VASP (PBEsol) run on CuGaS2-based alloy (CuAlS2 fraction: 39%, dopant: Zn, doping level: 10^16/cm³, growth temp.: 950 °C, anion share: 1, Cu share: 1) finished: log₁₀(compensating charge density/cm⁻³) = 17.64, dopant supersaturation = -1.31 eV
DFT-r2SCAN run on LaGaGe (lanthanum gallium germanide) (I41md) finished: calculated energy gap = 0.00 eV
DFT-HSE06 run on α-La2S3 finished: calculated energy gap = 1.76 eV; vs measured: La2S3 (phase not stated): band gap = 2.8 eV
DFT-r2SCAN run on TmCuGe (thulium copper germanide) (P63mc) finished: volume per atom = 17.9 Å3/atom
r²SCAN+rVV10 run on (010) V2BC surface (Cmcm) finished: specific surface energy = 2.57 J/m²
DFT-r2SCAN run on Pa2NiIn4Sb2 (protactinium nickel indium antimonide) (I4/mmm) finished: formation energy = -0.35 eV atom⁻¹
DFT-r2SCAN run on beta-Mo2N finished: density = 9.54 g/cm3, signed distance to the hull of all other phases (positive above) = 44 meV atom⁻¹, cohesive energy E_c = 5.67 eV atom⁻¹, N(E_F) = 0.67 per eV per atom; vs measured: density = 9.3 g/cm³ (β, tetragonal)
DFT-r2SCAN run on Ba2Pd3Ge (R-3m), (10-11) surface, another cut finished: specific surface energy = 0.48 J/m²
r²SCAN+rVV10 run on hexagonal GaTe (P63/mmc) finished: volume per atom = 30.4 Å3/atom; vs measured: GaTe (C2/m): volume = 29.94 Å³/atom (diffraction)
r²SCAN+rVV10 run on PdAuTe2 (palladium gold telluride) (P4/mmm) finished: density = 10.02 g/cm3, signed distance to the hull of all other phases (positive above) = 217 meV atom⁻¹, cohesive energy E_c = 3.36 eV atom⁻¹, N(E_F) = 0.42 per eV per atom
r²SCAN+rVV10 run on ThRu (Cmcm) finished: density = 12.57 g/cm3, signed distance to the hull of all other phases (positive above) = -106 meV atom⁻¹, cohesive energy E_c = 7.09 eV atom⁻¹, N(E_F) = 0.59 per eV per atom
VASP (PBEsol, Makov-Payne) run on Al32Ga16N48 doped with tin and strained to −1% finished: energy depth of the (+/−) defect level = 0.0641 eV, U value of the defect = -0.0329 eV, Franck-Condon ionization energy = 1.35 eV
DFT-r2SCAN run on Cd4OF6 (P42/nmc) finished: formation energy = -2.27 eV atom⁻¹
DFT-r2SCAN run on intermetallic ErCu4Al (Cmmm) finished: density = 8.39 g/cm3, signed distance to the hull of all other phases (positive above) = -9 meV atom⁻¹, N(E_F) = 0.45 per eV per atom
DFT-HSE06 run on SrCa2Si2O7 (I4/mmm) finished: calculated energy gap = 6.06 eV
r²SCAN+rVV10 run on AcN (actinium nitride) (P63mc), (11-20) face finished: specific surface energy = 0.88 J/m²